Computed values

Q: What does B3PW91 give for NbAs2 [C2/m] (started as C2) (remark: doubtful)?
A: The calculated smallest direct gap is 0.685 eV.

Q: What does LDA (VWN) give for hexagonal copper iron oxide CuFeO2 [#194] (AFM ↑↓↑↓)?
A: The largest spin moment on one atom is 1.015 μB and the energy relative to the parallel start is 4.440 meV per Fe atom.
As measured, CuFeO2 (delafosite, R-3m) has an ordered moment of 4.4 μB (for Fe).

Q: What does PET-OMAD-S (machine-learned potential) give for orthorhombic intermetallic WRu3 [#44] (-4.5% [001] uniaxial strain)?
A: The energy relative to the unstrained cell is 35.85 meV/atom and the uniaxial stress, positive in tension is -19.17 GPa.

Task: estimate the r²SCAN result for orthorhombic tin aluminum oxide SnAl2O4 [#63].
Answer: hole mass (harmonic mean over directions) 0.635 m_e

Q: What does rMS-RPBEl give for orthorhombic Br2 C1 Se4 [#33] (remark: doubtful: it includes the strain energy of another functional's geometry)?
A: The formation energy is 0.2 eV per atom.

Q: What does r2SCAN-L give for PdCu2Te6 [P-31m] (remark: doubtful: it includes the strain energy of another functional's geometry)?
A: The formation energy is -0.1 eV per atom.

Q: What does GGA-PBEsol give for monoclinic Al2 F2 Ge1 O8 Si1 Zn2 [#5]?
A: The volume is 10 Å³ per atom.

Q: What does G0W0+BSE give for rhombohedral Ag1 C1 N1 [#160] (biaxial ε∥ = +0.5%, (11-20) plane)?
A: The binding energy of the lowest direct exciton is 1.024 eV, the energy of the lowest bright exciton is 5.027 eV and the refractive index at 589 nm with excitons is 1.877.
In the lab, unstrained Ag1 C1 N1 (R3m) shows a refractive index of 1.685 (at 589 nm, in the basal plane).

Task: estimate the r²SCAN result for tetragonal intermetallic Ta5Hf3 [#123] (at the lattice parameters of Ta5Nb3).
Answer: mean distance to the nearest neighbour 2.815 Å and mean distance from the Hf site to its 8 nearest neighbours 2.909 Å

Q: What does r²SCAN give for monoclinic tantalum aluminum tungsten nitride Ta2AlWN2 [#11]?
A: The volume is 12 Å³ per atom.

Task: estimate the GGA-PBEsol result for orthorhombic intermetallic LaCe2In2 [#44] (+1.6% [100] uniaxial strain).
Answer: lattice constant a 4.743 Å, lattice constant b 7.377 Å, lattice constant c 8.186 Å, density 7.524 g/cm³, mean distance to the nearest neighbour 2.946 Å and shortest distance from La to its first shell of neighbours 3.182 Å

Q: What does HSE06 give for tetragonal tantalum phosphide TaP [#109] (+1% [001] uniaxial strain)?
A: The calculated band gap is 0.0 eV.
Measurements on unstrained TaP (I41md) find a band gap of 0 eV (metallic, no gap).

Task: estimate the rev-vdW-DF2 result for rhombohedral S2 Sb2 Se1 [#166] (remark: without LO-TO splitting).
Answer: highest zone-center phonon frequency 270 cm⁻¹

Q: What does r²SCAN give for tetragonal gold aluminum sulfide AuAlS2 [#122] (remark: without LO-TO splitting)?
A: The highest zone-center phonon frequency is 444 cm⁻¹.

Task: estimate the HSE06 result for tetragonal lithium mercury aluminum selenide LiHg2AlSe4 [#82].
Answer: elastic constant C33 59.22 GPa, elastic constant C44 23.65 GPa, Poisson's ratio (Hill average) 0.319, longitudinal speed of sound in a polycrystal 3.379 km/s, transverse speed of sound in a polycrystal 1.741 km/s and elastic Debye temperature 196.1 K

Q: What does HSE06 give for LiBa2O6I [Fm-3m]?
A: The volume is 14 Å³ per atom.